Compound  Symmetry  Theory  Result  expt.
Na₂In₂GeSe₆  Cc  DFT-HSE06  computed band gap E_g 2.39 eV  band gap 2.47 eV (powder, UV-vis-NIR diffuse reflectance)
YAlGeO₅  Pbam  Boltzmann equation in r²SCAN  proportion of κ_L due to wave-like phonon tunnelling at room temperature (Boltzmann equation, r2SCAN) 5.78 %; lattice thermal conductivity anisotropy ratio κ_max/κ_min at room temperature (BTE, r2SCAN) 1.32; lattice thermal conductivity along the least conductive direction at room temperature (BTE, r2SCAN) 9.25 W m-1 K-1; mean ratio of phonon line width to phonon frequency at room temperature (DFT-BTE, r2SCAN) 1.24 %; mean phonon thermal conductivity at room temperature calculated with the r2SCAN functional 10.89 W m-1 K-1  -